Calculated properties

- TiWTe4 [P-6m2], on the lattice of NbWTe4: optB88-vdW N(E) within ~0.2 eV of EF 0.335 states/eV per atom
- monoclinic Rb4Pd3Ni3S8 [C2, no. 5], +2% biaxial strain in the (001) plane: PBE (remark: doubtful) hole effective mass mh* harmonically averaged over directions 3.492 mₑ
- rhombohedral GaP [R-3m, no. 166]: r2SCAN (remark: doubtful: it includes the strain energy of another functional's geometry) total energy per atom referenced to the wurtzite (B4) structure 140.4 meV atom⁻¹
- trigonal HfZrSnS6 [P3m1, no. 156]: PET-OMat-S+D3(BJ) (machine-learned potential) frequency of the lowest Γ-point optical mode (negative values denote imaginary frequencies) 24.53 1/cm
- ZrO2 [P42/nmc]: LDA cell volume per atom 10.8 Å³/atom [measured: volume = 11.13 Å³/atom (diffraction)]
- cubic KH [Fm-3m, no. 225]: PBE+D3(BJ) calculated minimum vertical band gap 3.451 eV
- cubic Si4Ge3C [P-43m, no. 215], +3% biaxial strain in the (001) plane: r2SCAN+rVV10 Fermi-level density of states 0.046 states/eV per atom, E_strained − E_unstrained 18.70 meV atom⁻¹, ⟨σ∥⟩ (tension positive) 5.340 GPa
- rhombohedral ordered YSc0.5Al0.5N2 [R-3m, no. 166]: MACE-MPA-0 (machine-learned potential) cell volume per atom 12.3 Å³/atom
- NbTe2, two-dimensional structure, -1.2% biaxial strain in its plane: rSCAN N(E) within ~0.2 eV of EF 0.974 states/eV per atom, E_strained − E_unstrained 4.242 meV atom⁻¹, mean normal membrane stress (tension positive) -1.126 N/m
- tetragonal InSe [I4/mcm, no. 140], -2% uniaxial strain along [001]: rev-vdW-DF2 cell volume per atom 28.0 Å³/atom
- rock-salt TiN, +1% uniaxial strain along [001]: PW91 cell volume per atom 9.7 Å³/atom [measured: unstrained TiN (Fm-3m): volume = 9.51 Å³/atom (diffraction)]
- monoclinic ZrTa2C3 [P21/m, no. 11], +1% uniaxial strain along [001], other dimensions held: PBEsol N(E) within ~0.4 eV of EF 0.288 states/eV per atom, E_strained − E_unstrained 1.925 meV atom⁻¹, uniaxial stress (+ tensile, − compressive) 5.337 GPa
- 2H-WS2, +1.5% biaxial strain in the (0001) plane: r2SCAN+rVV10 calculated minimum vertical band gap 1.700 eV [measured: unstrained WS2 (P63/mmc): smallest direct gap = 2.0 eV (300 K, A exciton transition energy, exciton binding not added)]
- orthorhombic RuIrCu6Al8 [Cmmm, no. 65]: PBE a-axis length 6.012 Å, lattice parameter b 23.03 Å, cell parameter along the c axis 3.111 Å, crystal density 6.864 g/cc, mean nearest-neighbour distance 2.580 Å, minimum distance from Cu to its nearest neighbors 2.573 Å
- Zr3Ti4N7 [Immm], -1% biaxial strain in the (100) plane: PET-OMat-S (machine-learned potential) E_strained − E_unstrained 3.283 meV atom⁻¹, ⟨σ∥⟩ (tension positive) -4.963 GPa
- Ti3ZrO8 [I-42m]: MACE-MPA-0 (machine-learned potential) formation energy from the elements -3.17 eV per atom